First-principles data

crystal & functional & remark & top zone-centre optical mode [1/cm] & experiment \\
\hline
xenotime holmium phosphate & DFT (PBEsol) & without LO-TO splitting & 1042 & highest zone-centre phonon 1055 cm⁻¹ (295 K, micro-Raman) \\